Computed values

Task: estimate the DFT-PBEsol result for HfZr4V2N7 (Cm) (-1% biaxial strain in the (001) plane).
Answer: atomic volume 10.7 Å³ per atom

Task: estimate the r²SCAN+rVV10 result for hexagonal BiVC2 (P63mc) (remark: doubtful: the gap is so narrow that the bands may be inverted).
Answer: harmonic average of the effective mass of holes over crystal directions 0.443 mₑ

Task: estimate the EAM (force field) result for tetragonal Ti2CoCu (P4/mmm) (under biaxial strain of +1% in the (100) plane).
Answer: ΔE vs. the undeformed cell 0.382 meV/atom and average in-plane stress (tensile positive) 0.466 GPa

Task: estimate the DFT (r2SCAN) result for AlRuO3 (Pm-3m) (remark: not the ground state; doubtful).
Answer: DOS within ~0.2 eV of E_F 0.081 states/eV per atom and largest on-site spin moment 3.585 Bohr magnetons

Task: estimate the DFT-PBE result for FePtAuNi (Pmmm) (remark: not the ground state).
Answer: DOS within ~0.2 eV of E_F 0.957 states/eV per atom, mean carrier speed at the Fermi energy 2.652 10⁵ m/s, near-E_F spin polarization -68.27 % and largest on-site spin moment 3.169 Bohr magnetons

Q: What does DFT-PBEsol give for trigonal Zn6S4SeTe (P3m1)?
A: The bulk modulus is 69 GPa.

Task: estimate the DFT (LDA) result for AuCu3-type LaPb3 (remark: doubtful).
Answer: mean carrier speed at the Fermi energy 4.891 10⁵ m/s

Q: What does DFT-PBE give for Sr3HfTi2O9 (P4/mmm) (+1% biaxial strain in the (001) plane)?
A: The (001) out-of-plane strain is -0.509 %.

Q: What does PBE+D3(BJ) give for trigonal HfVS4 (P-3m1) (under biaxial strain of +1% in the (0001) plane)?
A: The atomic volume is 19.2 Å³ per atom.

Task: estimate the DFT-PBE result for hexagonal LaYRh6Sn4 (P6/mmm) (remark: doubtful).
Answer: DOS within ~0.4 eV of E_F 0.382 states/eV per atom

Q: What does DFT (LDA) give for cubic perovskite SrTiO3?
A: The atomic volume is 11.4 Å³ per atom.
Experimentally, SrTiO3 (Pm-3m) has a volume of 11.91 Å³/atom (diffraction).

Task: estimate the PBE+D3 result for trigonal ordered Ga0.5In0.25Al0.25P (P3m1).
Answer: E_f -0.41 eV per atom

Q: What does SCAN give for zinc blende Sn0.5Ge0.5 (under biaxial strain of +3% in the (001) plane)?
A: The atomic volume is 29.7 Å³ per atom.

Task: estimate the PBE0 result for cubic Sc2O3.
Answer: calculated E_g (direct) 6.480 eV
In the lab, it shows a band gap of 6.0 eV (cubic).

Q: What does SevenNet-l3i5 (machine-learned potential) give for BaSrZr2O6 (Fm-3m) (remark: without LO-TO splitting)?
A: The ω_max(Γ) is 813 cm-1.

Q: What does DFT (r2SCAN) give for YBiV2O8 (I-4m2)?
A: The magnetization M is 0.00 Bohr magnetons per atom.

Task: estimate the DFT-PBEsol result for CuInW2O8 (P2) (+1% uniaxial strain along [001]).
Answer: ΔE vs. the undeformed cell 0.543 meV/atom

Q: What does DFT (LDA) give for alpha-Fe?
A: The bulk modulus is 242 GPa.
Experiment gives it a bulk modulus of 169.8 GPa (293 K, soft).

Q: What does DFT-PBE give for rhombohedral In3Ga4N7 (R3m) (remark: doubtful: it includes the strain energy of another functional's geometry)?
A: The E_f is -0.11 eV per atom.

Q: What does MACE-MPA-0 (machine-learned potential) give for tetragonal ordered Nb0.5Ta0.5C (P4/mmm) (remark: without LO-TO splitting)?
A: The ω_max(Γ) is 538 cm-1.

Q: What does DFT-PBE give for tetragonal HfSnSi2O8 (I-4m2)?
A: The Debye temperature from elastic constants is 589.5 K.

Task: estimate the DFT-PBE result for tetragonal ordered BaZr0.5Ti0.5O3 (P4mm).
Answer: calculated density 5.947 g/cc, mean nearest-neighbour (NN) spacing 2.153 Å, a-axis length 5.797 Å, lattice parameter c 4.235 Å and mean distance d_avg of the 4 nearest atoms from the Ba site 2.875 Å

Q: What does rev-vdW-DF2 give for an ultrathin sheet of GeSb2Te4 (remark: doubtful)?
A: The electron affinity is 4.93 eV.

Task: estimate the DFT (LDA) result for tetragonal MnFeNi6 (P4/mmm).
Answer: DOS within ~0.2 eV of E_F 0.866 states/eV per atom, near-E_F spin polarization -15.58 % and largest on-site spin moment 2.826 Bohr magnetons